First-principles data

Crystal; Symmetry; System; Functional; Remark; Result; lab value
tetragonal calcium difluoride; I4/mmm; neutral F self-interstitial, 24-atom simulation cell, +1.5% equibiaxial strain parallel to (001); PBEsol; -; largest displacement magnitude among host-lattice atoms 0.086 Å; -
trigonal ordered GaSe0.5S0.5; P-3m1; neutral S self-interstitial, 32-atom supercell, elemental reference states; PBE+D3(BJ); -; formation enthalpy 0.23 eV; -
trigonal SnSi5C6; P31m; Al at the Si position (site 2 of 2), 1 of 15 replaced; MACE-MPA-0 (machine-learned potential); -; substitution energy 0.09 eV; -
ScAlCO; R-3m; P substituting for C, 1 in 8; PET-OMAD-S (machine-learned potential); -; substitution energy -0.08 eV; -
willemite-II Si3N4; I-43d; C substituting for N, 1 in 16; PBE0@PBE; doubtful; theoretical widest gap in the density of states around EF 2.977 eV; undoped Si3N4 (amorphous): band gap = 5.0 eV (approximate value)
tetragonal Ta2Nb5WC2N6; I4mm; -; LDA; -; "ρ_calc 11.14 g cm⁻³; mean nearest-neighbour distance 2.172 Å; a-axis lattice constant 4.334 Å; unit cell dimension c 17.74 Å; mean Nb–neighbor distance (6 nearest neighbors) 2.193 Å; mean W–neighbor distance (6 nearest neighbors) 2.187 Å"; -
orthorhombic Zr2NbCN2; Imm2; -; PBEsol; -; formation energy per atom -1.45 eV per atom; -
cubic cadmium(II) selenide; F-43m; (110)-oriented surface, 17.2 Å thin film; PBEsol+D3(BJ); -; electron affinity 4.71 eV; CdSe (P63mc): electron affinity = 4.87 eV (photoemission ionisation energy minus band gap)
SiC; I-4m2; under +1% of biaxial strain in the (001) plane; PBEsol0; -; "theoretical widest gap in the density of states around EF 2.724 eV; theoretical E_gap (HOMO-LUMO) 2.724 eV"; unstrained SiC (4H): band gap = 3.2 eV (approximate value)
trigonal InAlBAs3; P3m1; neutral O interstitial, 24-atom simulation cell; PBE; -; largest displacement magnitude among host-lattice atoms 0.505 Å; -
orthorhombic chromium molybdenum boride CrMoB4; Immm; -; rSCAN; doubtful: it includes the strain energy of another functional's geometry; formation energy per atom -0.32 eV per atom; -
monoclinic cobalt nickel silicide CoNiSi2; P2_1; neutral Si vacancy (next to 4 Co, 3 Ni and 6 Si), 32-atom simulation cell; PBE; -; "mean outward NN displacement Δr around the defect -0.013 Å; largest displacement magnitude among host-lattice atoms 0.134 Å"; -
monoclinic ordered Ga0.25Al0.75; C2/m; -; PBE; -; "a-axis lattice constant 9.604 Å; lattice constant b 2.863 Å; unit cell dimension c 5.011 Å"; -
monoclinic ordered GaSe0.25S0.75; Cm; 2D sheet, 1-layer-thick film; r2SCAN+D3(BJ); -; "mean nearest-neighbour distance 2.347 Å; thickness excluding van der Waals radii 4.703 Å; a-axis lattice constant 3.630 Å; lattice constant b 6.280 Å"; -
WC-type molybdenum mononitride; -; -; PBEsol; -; "a-axis lattice constant 2.843 Å; unit cell dimension c 2.824 Å; ρ_calc 9.239 g cm⁻³; mean nearest-neighbour distance 2.165 Å; smallest interatomic separation 2.165 Å"; "a = 2.86, c = 2.8 Å (Bh (WC type)); MoN (phase not stated): density = 9180 kg/m³"
rhombohedral Al5PAs3Sb; R3m; (11-20)-oriented surface, 6.0 Å thin film; LDA; -; electron affinity 5.27 eV; -
wurtzite gallium monoarsenide; P6_3mc; C at the As position, dopant: C, 5.56%; r2SCAN+rVV10; -; "theoretical widest gap in the density of states around EF 0.539 eV; theoretical E_gap (HOMO-LUMO) 0.000 eV"; undoped GaAs (phase not stated): band gap = 1.43 eV (E0 gap)
monoclinic magnesium cadmium cobalt oxide MgCd2Co3O6; Cm; -; PET-OMat-S (machine-learned potential); -; cell volume per atom 13.7 Å3/atom; -
orthorhombic lead monoselenide; Cmcm; -; rev-vdW-DF2; -; cell volume per atom 28.7 Å3/atom; PbSe (Fm-3m): volume = 28.45 Å³/atom (120 K, diffraction)
tetragonal LaSH; P4/nmm; (100)-oriented surface, 4.1 Å thin film; revPBE+D3(BJ); doubtful: it includes the strain energy of another functional's geometry; surface energy σ 1.15 J/m^2; -
monoclinic Mg4In8Sb3As; Cm; -; PBEsol; -; formation energy per atom -0.08 eV per atom; -
rock-salt indium mononitride; -; Mn at the In position, 1 of 16 replaced; PET-OMat-S (machine-learned potential); -; substitution energy 0.07 eV; -
monoclinic GST225; Cm; (010)-oriented surface, 6.0 Å thin film; SevenNet-l3i5 (machine-learned potential); -; surface energy σ 0.06 J/m^2; -
orthorhombic ordered PbS0.25Se0.75; Pmmm; neutral S vacancy, 32-atom simulation cell; PBEsol; -; theoretical E_gap (HOMO-LUMO) 0.000 eV; -